DFT results

[r2SCANh] rock-salt YN [Fm-3m]: V/N = 14.6 Å³/atom [expt.: volume 14.65 Å³/atom (diffraction)]
[PBE+D3] 1T-titanium diselenide: V/N = 20.5 Å³/atom [expt.: volume 21.80 Å³/atom (diffraction)]
[revPBE] chromium(III) chloride [C2/m] (remark: it relaxed far from the starting structure): V/N = 32.6 Å³/atom [expt.: CrCl3 (P3212): volume 22.60 Å³/atom (diffraction)]
[vdW-DF2] LuFe2O4 [R-3m]: V/N = 13.0 Å³/atom [expt.: volume 12.34 Å³/atom (diffraction)]
[PBE0] BaGa2Si2O8 [C2/c]: V/N = 14.9 Å³/atom [expt.: volume 14.66 Å³/atom (diffraction)]
[B3LYP] delta-NaAsSe2: V/N = 29.5 Å³/atom [expt.: volume 26.13 Å³/atom (diffraction)]
[PBEsol] Cu2MgSiS4 [Pmn21]: V/N = 18.3 Å³/atom [expt.: volume 18.83 Å³/atom (293 K, diffraction)]
[MS2] NaCl-type thorium mononitride: V/N = 16.9 Å³/atom [expt.: volume 17.01 Å³/atom (diffraction)]
[OFR2] bismuth selenoiodide [Pnma]: V/N = 32.7 Å³/atom [expt.: volume 32.34 Å³/atom (293 K, diffraction)]
[MS2] NaCl-type lithium bromide: V/N = 20.0 Å³/atom [expt.: volume 20.81 Å³/atom (diffraction)]
[BEEF-vdW] forsterite (magnesium orthosilicate): V/N = 10.8 Å³/atom [expt.: volume 10.31 Å³/atom (77 K, diffraction)]
[PBE] tetragonal cesium superoxide: V/N = 24.5 Å³/atom [expt.: volume 24.55 Å³/atom (diffraction)]